| crystal | space group | system | functional | remark | enthalpy of formation [eV/atom] | lab value |
|---|---|---|---|---|---|---|
| Pb8Se5STe2 | F222 | - | r²SCAN | - | -0.6 | - |
| Pt4IrCo3Si4 | I-42m | - | SevenNet-l3i5 (machine-learned potential) | - | -0.6 | - |
| Ni3Sc2Y | P4/mmm | - | HSE | doubtful: it includes the strain energy of another functional's geometry | -0.5 | - |
| Al5PSbAs3 | Cm | - | GGA-PBEsol | - | -0.4 | - |
| NbBi2NaO6 | P21/c | - | r²SCAN | - | -2.0 | - |
| ordered NpAs0.75P0.25 | Im-3m | - | OFR2 | doubtful: it includes the strain energy of another functional's geometry | -0.5 | - |
| AuGa | Pnma | - | GGA-PBEsol | - | -0.3 | - |
| Cd2SiGeP3As | P1 | - | r²SCAN | - | -0.2 | - |
| ZnTeO3 | Pnma | - | rev-vdW-DF2 | doubtful: it includes the strain energy of another functional's geometry | -1.3 | ZnTeO3 (amorphous): formation enthalpy = -689.6 kJ/mol |
| ordered Sn0.5Ge0.5Te | Pmc21 | two-dimensional crystal, layer count 1 | PET-OMat-S (machine-learned potential) | doubtful: it includes the strain energy of another functional's geometry | -0.1 | - |
| Ag4HfSc | P4/mmm | - | r2SCAN+SOC | doubtful: it includes the strain energy of another functional's geometry | -0.2 | - |
| InBiNa2Se4 | P2/m | - | GGA-PBEsol | - | -0.8 | - |
| Al2BaO4 | Ama2 | - | HSE | - | -3.2 | Al2BaO4 (P63): formation enthalpy = -2324 kJ/mol (298 K, Kubaschewski's thermochemical tables) |
| Ga2Au2HfLa | P-6m2 | - | r²SCAN | - | -0.7 | - |
| TiTaCo2Al4 | P4mm | - | r²SCAN | - | -0.3 | - |
| Ga2Rh4Mg5 | P-1 | - | r2SCAN+D3(BJ)-ATM+SOC | doubtful: it includes the strain energy of another functional's geometry | -0.5 | - |